Calculated properties

Experiment gives Ba2In2O5 (Ima2) a = 16.754, b = 6.105, c = 5.973 Å (diffraction, on the paper's own axes).
Q: What does GGA-PBE give for Ba2In2O5 (space group Ima2)?
A: The cell parameter a is 16.89 Å, the length of lattice vector b is 6.240 Å, the c lattice constant is 6.061 Å, the mass density is 6.077 g/cc, the mean nearest-neighbor separation is 2.244 Å and the mean interatomic distance between barium and its 7 nearest neighbouring atoms is 2.815 Å.

Q: What does PBE+D3(BJ) give for an indium-for-tungsten substitution (site 3 of 3) in S4Se4TaW3 (space group P3m1) (site fraction 1/9)?
A: The cell parameter a is 3.295 Å, the c lattice constant is 24.69 Å, the average distance from the impurity site to the 6 nearest atoms is 2.676 Å and the per-atom volume change ΔV/V0 is 2.381 %.

Task: estimate the r2SCAN+D3(BJ) result for MoS2Se2Ta (space group P-6m2).
Answer: cell parameter a 3.312 Å and c lattice constant 12.57 Å

Q: What does GGA-PBE give for ordered Hf0.25Ti0.75 (space group P4/mmm)?
A: The cell parameter a is 3.002 Å and the c lattice constant is 8.296 Å.

Task: estimate the GGA-PBEsol result for an arsenic-for-silicon substitution (site 4 of 4) in ordered Zr0.5Ti0.5Si2 (space group Amm2) (site fraction 1/20).
Answer: cell parameter a 3.612 Å, length of lattice vector b 3.604 Å, c lattice constant 14.05 Å, average distance from the impurity site to the 10 nearest atoms 2.764 Å and per-atom volume change ΔV/V0 0.735 %

Q: What does GGA-PBEsol give for BiLiSeTe (space group Pmn21)?
A: The cell parameter a is 4.462 Å, the length of lattice vector b is 11.51 Å, the c lattice constant is 4.174 Å, the mass density is 6.545 g/cc, the mean nearest-neighbor separation is 2.710 Å and the minimum atomic pair distance r_min is 2.504 Å.

In experiments on HfO4Si (tetragonal, I41/amd), the density is 7 g/cm³ (298 K).
Task: estimate the GGA-PBEsol result for HfO4Si (space group Cmmm).
Answer: cell parameter a 6.364 Å, length of lattice vector b 6.529 Å, c lattice constant 2.957 Å, mass density 7.314 g/cc, mean nearest-neighbor separation 1.855 Å and minimum atomic pair distance r_min 1.774 Å

Task: estimate the GGA-PBEsol result for ordered W0.875Mo0.125 (space group Pm-3).
Answer: cell parameter a 5.032 Å

Experiment gives AgAlO2 (Pna21) a = 5.431, b = 6.98, c = 5.375 Å (diffraction, on the paper's own axes).
Q: What does r2SCAN meta-GGA give for β-AgAlO2?
A: The cell parameter a is 5.392 Å, the length of lattice vector b is 6.969 Å, the c lattice constant is 5.421 Å, the mass density is 5.441 g/cc, the mean nearest-neighbor separation is 1.904 Å and the minimum atomic pair distance r_min is 1.754 Å.

Q: What does GGA-PBE give for ordered Na0.5Li0.5MnS2 (space group Pmm2) (remark: not the ground state)?
A: The cell parameter a is 3.479 Å, the length of lattice vector b is 5.295 Å and the c lattice constant is 7.651 Å.

Q: What does PBE+D3(BJ) give for a zinc-for-gallium substitution (next to 1 Ga and 3 S) in ordered Ga0.5Al0.5Se0.5S0.5 (space group P3m1) (site fraction 1/8)?
A: The cell parameter a is 3.687 Å, the c lattice constant is 15.54 Å, the average distance from the impurity site to the 4 nearest atoms is 2.366 Å and the per-atom volume change ΔV/V0 is -1.340 %.

Task: estimate the r2SCAN meta-GGA result for a niobium-for-titanium substitution in ordered Hf1.5Ti0.5AlC (space group P3m1) (site fraction 1/4).
Answer: cell parameter a 3.219 Å, c lattice constant 14.17 Å, average distance from the impurity site to the 3 nearest atoms 2.185 Å and per-atom volume change ΔV/V0 0.132 %

Experiment gives NaS2 (I-42d) a = 9.596, c = 11.788 Å (tetragonal).
Q: What does GGA-PBE give for NaS2 (space group I-42d)?
A: The cell parameter a is 9.687 Å and the c lattice constant is 11.94 Å.

Task: estimate the GGA-PBEsol result for a zirconium-for-tantalum substitution in AlO4Ta (space group P2/c) (site fraction 1/4).
Answer: cell parameter a 4.565 Å, length of lattice vector b 5.454 Å, c lattice constant 4.925 Å, average distance from the impurity site to the 6 nearest atoms 2.101 Å and per-atom volume change ΔV/V0 1.456 %

As measured, Ca2O4Sn (Pbam) has a = 5.75, b = 9.699, c = 3.266 Å (orthorhombic Pb2PtO4-type, powder XRD, on the paper's own axes).
Task: estimate the GGA-PBEsol result for Ca2O4Sn (space group Pbam).
Answer: cell parameter a 5.737 Å, length of lattice vector b 9.668 Å, c lattice constant 3.264 Å, mass density 4.821 g/cc, mean nearest-neighbor separation 2.154 Å and minimum atomic pair distance r_min 2.032 Å

Q: What does PBE+D3(BJ) give for a tantalum-for-tin substitution in ordered Sn0.5Ge0.5S0.5Se1.5 (space group P3m1) (-1.6% (0001) epitaxial strain, dopant fraction 1/4)?
A: The cell parameter a is 3.623 Å, the c lattice constant is 11.95 Å, the average distance from the impurity site to the 6 nearest atoms is 2.534 Å and the per-atom volume change ΔV/V0 is -0.475 %.

Task: estimate the GGA-PBE result for a scandium-for-zirconium substitution (site 2 of 2) in ordered Hf0.25Zr0.75O2 (space group Pmm2) (site fraction 1/6).
Answer: cell parameter a 3.624 Å, length of lattice vector b 7.267 Å, c lattice constant 5.238 Å, average distance from the impurity site to the 4 nearest atoms 2.096 Å and per-atom volume change ΔV/V0 -0.106 %

Q: What does GGA-PBEsol give for B substituting for N (next to 3 Mo and 3 W) in WMo3N4 (space group P-6m2) (1 in 16)?
A: The cell parameter a is 2.846 Å, the c lattice constant is 11.35 Å, the average distance from the impurity site to the 6 nearest atoms is 2.181 Å and the per-atom volume change ΔV/V0 is 0.621 %.

Q: What does GGA-PBEsol give for Ta substituting for Zr in ZrSiC2 (space group P63mc) (1 in 8)?
A: The cell parameter a is 3.336 Å, the c lattice constant is 10.83 Å, the average distance from the impurity site to the 4 nearest atoms is 2.043 Å and the per-atom volume change ΔV/V0 is -1.013 %.

Q: What does GGA-PBEsol give for ScInN2 (space group R-3m)?
A: The cell parameter a is 3.246 Å, the c lattice constant is 15.54 Å, the mass density is 6.597 g/cc, the mean nearest-neighbor separation is 2.260 Å and the minimum atomic pair distance r_min is 2.241 Å.

Task: estimate the GGA-PBE result for HfTa3WC5 (space group Cm).
Answer: cell parameter a 5.504 Å, length of lattice vector b 3.178 Å and c lattice constant 13.05 Å

As measured, SrGa4 (I4/mmm) has a = 4.447, c = 10.73 Å (120 K, diffraction).
Task: estimate the GGA-PBEsol result for SrGa4 (space group I4/mmm).
Answer: cell parameter a 4.403 Å

Task: estimate the GGA-PBE result for a sulfur-for-phosphorus substitution in CdPSbSn (space group R3m) (site fraction 1/7).
Answer: cell parameter a 4.444 Å, c lattice constant 21.95 Å, average distance from the impurity site to the 4 nearest atoms 2.686 Å and per-atom volume change ΔV/V0 0.583 %

In the lab, unstrained O2RbSc (β, P63/mmc) shows a = 3.25, c = 12.79 Å (X-ray diffraction).
Task: estimate the GGA-PBE result for O2RbSc (space group P63/mmc) ((0001) biaxial strain, ε∥ = -4.5%).
Answer: cell parameter a 3.137 Å and c lattice constant 13.05 Å

Q: What does GGA-PBEsol give for Sr substituting for Ba in cubic BaSnO3 (space group Pm-3m) (1 in 7)?
A: The cell parameter a is 4.125 Å, the average distance from the impurity site to the 12 nearest atoms is 2.881 Å and the per-atom volume change ΔV/V0 is -0.733 %.

Q: What does rev-vdW-DF2 give for WMoSeTe3 (space group P3m1)?
A: The cell parameter a is 3.477 Å and the c lattice constant is 13.82 Å.

When MoP4 (C2/c) is measured, a = 5.313, b = 11.139, c = 5.82 Å (on the paper's own axes).
Task: estimate the GGA-PBEsol result for MoP4 (space group C2/c).
Answer: cell parameter a 5.299 Å, length of lattice vector b 11.12 Å, c lattice constant 5.781 Å, mass density 4.575 g/cc, mean nearest-neighbor separation 2.242 Å and β angle of the conventional unit cell 110.5 deg

Task: estimate the GGA-PBE result for Nd substituting for Ce in CeB6 (space group Pm-3m) (1 in 4).
Answer: cell parameter a 4.117 Å, average distance from the impurity site to the 24 nearest atoms 3.024 Å and per-atom volume change ΔV/V0 0.065 %

When GeSb2Te4 (R-3m) is measured, a = 4.252, c = 41.13 Å (21-layer polytype, powder, X-ray diffraction).
Q: What does r2SCAN meta-GGA give for GeSb2Te4 (space group R-3m)?
A: The cell parameter a is 4.294 Å and the c lattice constant is 39.26 Å.

Q: What does GGA-PBEsol give for a fluorine-for-oxygen substitution (next to 2 Ti) in Ba2O6TaTi (space group Cmmm) (site fraction 1/18)?
A: The cell parameter a is 8.056 Å, the length of lattice vector b is 8.065 Å, the c lattice constant is 4.069 Å, the average distance from the impurity site to the 2 nearest atoms is 2.198 Å and the per-atom volume change ΔV/V0 is 0.667 %.

Task: estimate the GGA-PBEsol result for a zirconium-for-titanium substitution in Si2TaTi (space group Immm) (site fraction 1/8).
Answer: cell parameter a 3.565 Å, length of lattice vector b 4.493 Å, c lattice constant 7.495 Å, average distance from the impurity site to the 12 nearest atoms 2.856 Å and per-atom volume change ΔV/V0 1.376 %

Q: What does GGA-PBEsol give for an antimony-for-magnesium substitution in ordered Mg0.5Zn0.5Se (space group P63mc) (dopant: Sb, 25%)?
A: The cell parameter a is 4.039 Å, the c lattice constant is 14.10 Å, the average distance from the impurity site to the 4 nearest atoms is 2.892 Å and the per-atom volume change ΔV/V0 is 2.662 %.